anatase titania (I4<sub>1</sub>/amd), +1.5% shear deformation between [110] and [001] by GGA-PBEsol => average electronic part of the relative permittivity 6.716, long-wavelength index of refraction (isotropic average) 2.591 [experiment: unstrained TiO2 (anatase, I41/amd): electronic permittivity 6.25 (single crystal, from square of refractive index), refractive index 2.5]
Sr2HfZrO6 (P4/mbm) by GGA-PBEsol => CBM effective mass 0.68 m0
ZnBi2SiO6 (R3) by MACE-MPA-0 (machine-learned potential) => ΔH<sub>f</sub> -1.8 eV atom⁻¹
ordered Cs<sub>0.5</sub>Rb<sub>0.5</sub>BiF<sub>4</sub> (P2/m), under biaxial strain of -0.5% in the (010) plane by GGA-PBEsol => longest F bond length in the first coordination shell 2.577 Å, out-of-plane strain ε<sub>⊥</sub> for the (010) orientation 0.453 %
Ga<sub>2</sub>Te<sub>3</sub> (digallium tritelluride) (Cc) by HSE06@PBE => calculated lowest direct bandgap 1.174 eV
ordered Co<sub>2</sub>Si<sub>0.25</sub>Ge<sub>0.75</sub> (Imm2) by LDA => DOS near E<sub>F</sub> (about ±0.4 eV) 1.162 states/eV per atom
MoSiC2 (P63mc), at 6 GPa by revPBE => electronic DOS g(E<sub>F</sub>) 0.321 states/eV per atom
ordered W<sub>0.5</sub>Mo<sub>0.5</sub>Se<sub>2</sub> (P-3m1), (0001) biaxial strain, ε<sub>∥</sub> = +3%, ε<sub>⊥</sub> = 0 by GFN1-xTB (tight binding) (remark: doubtful: it relaxed to a cell whose proportions differ from the given one's by over 8%) => energy difference ΔE with respect to the unstrained lattice 18.57 meV/atom, average in-plane stress (σ<sub>xx</sub> + σ<sub>yy</sub>)/2 (tensile > 0) 4.849 GPa
h-boron nitride (P6<sub>3</sub>/mmc), at a pressure of 3 GPa by rev-vdW-DF2 (remark: doubtful) => hole effective mass (harmonic mean over directions) 0.885 m0
NaNbO<sub>3</sub> (sodium niobium oxide) (R3m), +2.25% shear deformation between [1-100] and [11-20] by PET-OMat-S (machine-learned potential) => energy difference ΔE with respect to the unstrained lattice 1.083 meV/atom, σ<sub>shear</sub> 1.179 GPa
SrHfCO (R3m), under biaxial strain of -0.8% in the (0001) plane by PET-OMat-S (machine-learned potential) => V/N 15 Å3/atom
ordered Ta<sub>0.5</sub>Nb<sub>0.5</sub>C (P4/mmm) by GGA-PBEsol (remark: doubtful) => mean Fermi speed 8.654 10⁵ m/s
Ir<sub>2</sub>Co<sub>3</sub>Si<sub>10</sub> (iridium cobalt silicide) (R-3m) by GGA-PBEsol => V/N 14 Å3/atom
TaNbSe<sub>5</sub> (tantalum niobium selenide) (Cm) by MACE-MPA-0 (machine-learned potential) => minimum optical phonon frequency ω<sub>min</sub> at the Γ point (imaginary modes negative) -42.89 cm⁻¹
GaBPAs (R3m) by GGA-PBEsol => ΔH<sub>f</sub> 0.0 eV atom⁻¹
ordered SrBr<sub>1.5</sub>I<sub>0.5</sub> (P-6m2), under biaxial strain of +2.25% in the (10-10) plane by GLLB-SC => CBM effective mass 0.44 m0
beta-silicon nitride, P63/m before relaxation by GGA-PBE => relative energy vs. the P31c polymorph -0.25 meV/atom
NbP (I41md), -0.8% biaxial strain in the (001) plane by GGA-PBEsol => out-of-plane strain ε<sub>⊥</sub> for the (001) orientation 0.845 %
Heusler FeCo<sub>2</sub>Si, under biaxial strain of +1% in the (001) plane by MACE-MPA-0 (machine-learned potential) => V/N 11 Å3/atom
magnesium metasilicate ilmenite by MACE-MPA-0 (machine-learned potential) => V/N 9 Å3/atom [experiment: volume 8.75 Å³/atom (diffraction)]
Ge3N4 (I-43d) by r2SCAN+D3(BJ) => calculated lowest direct bandgap 2.392 eV
ordered Sn<sub>0.5</sub>Ge<sub>0.5</sub>Te<sub>0.5</sub>Se<sub>0.5</sub> (P1) by GGA-PBE => ΔH<sub>f</sub> -0.2 eV atom⁻¹
full-Heusler MnNi<sub>2</sub>Sn by TPSS => total magnetic moment per atom 1.0 μB/atom [experiment: saturation moment per atom 1.05 μB (L21, spontaneous magnetisation at 4.2 or 5 K)]
PtPdTe<sub>2</sub>Se<sub>2</sub> (Pm), uniaxial strain ε = -1.2% along [010] by LAK => calculated E<sub>g</sub> 0.0 eV
In<sub>2</sub>SbBr, two-dimensional crystal by GGA-PBEsol => conduction band minimum below the vacuum level 3.5 eV
InYAl<sub>2</sub>N<sub>4</sub> (indium yttrium aluminum nitride) (P-42m) by HSE06@PBE => calculated lowest direct bandgap 2.963 eV
ordered Hf<sub>0.25</sub>Zr<sub>0.75</sub>Se<sub>2</sub> (C2/m) by r²SCAN => ΔH<sub>f</sub> -1.5 eV atom⁻¹
ordered In<sub>0.5</sub>Ga<sub>0.5</sub>Se (P6<sub>3</sub>mc), under biaxial strain of -1.5% in the (0001) plane by GW (G₀W₀@PBE) => calculated lowest direct bandgap 1.559 eV
ordered Ni<sub>2</sub>Ge<sub>0.5</sub>Si<sub>0.5</sub> (C2/m), constrained to the Pt<sub>4</sub>GeSi lattice by GGA-PBEsol => average nearest-neighbor distance ⟨d<sub>NN</sub>⟩ 2.440 Å, average Ni-site bond length (10 nearest neighbors) 2.723 Å
ordered Sn<sub>0.25</sub>Ge<sub>0.75</sub>Se (Pm) by rev-vdW-DF2 => a-axis length 4.418 Å, b-axis length 3.964 Å, lattice constant c 11.21 Å, D<sub>calc</sub> 5.518 g cm⁻³, average nearest-neighbor distance ⟨d<sub>NN</sub>⟩ 2.615 Å, angle β between the conventional lattice vectors a and c 90.46 deg
In<sub>3</sub>GaAl<sub>2</sub>N<sub>6</sub> (indium gallium aluminum nitride) (P3m1) by PET-OMat-S (machine-learned potential) (remark: without LO-TO splitting) => maximum zone-center phonon frequency (no LO-TO splitting) 746 cm⁻¹
BaCd<sub>3</sub>Se<sub>4</sub> (barium cadmium selenide) (Pm-3m) by GGA-PBE => a-axis length 6.065 Å, D<sub>calc</sub> 5.882 g cm⁻³, average nearest-neighbor distance ⟨d<sub>NN</sub>⟩ 3.033 Å